DFT results

AlMgRh₂ (P4/mmm) by MACE-MPA-0 (machine-learned potential) -> frequency of the lowest Γ-point optical mode (negative values denote imaginary frequencies) 125.7 1/cm
SrCaSn2O6 (Pmc21), on the lattice of SrCaPb2O6 by DFT (PBEsol) (remark: without LO-TO splitting) -> ω_max(Γ) 595 1/cm
Al5As4Sb (I-4) by PET-OMat-S (machine-learned potential) (remark: without LO-TO splitting) -> ω_max(Γ) 340 1/cm
GaO₃Y (R3̄c) by WC -> electron effective mass m* 0.51 m_e
Al₃As₂Sb (P3m1) by TASK -> hole effective mass mh* harmonically averaged over directions 0.281 m_e
YLiO2 (R-3m) by DD-RSH-CAM -> theoretical minimum vertical band gap 6.581 eV, median energy of optical transitions 12.20 eV
Cd₂Pb₃S₅ (R3̄m) by HSE06 hybrid DFT (remark: doubtful) -> electron effective mass m* 0.21 m_e
GaLiS₄Zn₂ (I4̄2m), at 5 GPa by DFT (PBEsol) (remark: without LO-TO splitting) -> ω_max(Γ) 470 1/cm
W (Pm-3n), -0.5% uniaxial strain along [110] by GFN1-xTB (tight binding) -> volume 17.7 Å³ per atom [experiment: unstrained W (Pm-3n): volume 16.42 Å³/atom (diffraction)]
NbSiTa₂ (Ama2) by AM05 (remark: doubtful: the cell and its end members may not have kept one structure) -> enthalpy of mixing ΔH_mix from the Pm3̄n end members Nb₃Si and Ta₃Si 0.780 meV per atom
LiPtScSn (F4̄3m) by MVS (remark: doubtful: the run may have ended in a false, metastable or unconverged electronic or spin state) -> electron effective mass m* 1.40 m_e
Au₂BGaS₄ (I4̄) by DFT (PBEsol) -> volume 18.1 Å³ per atom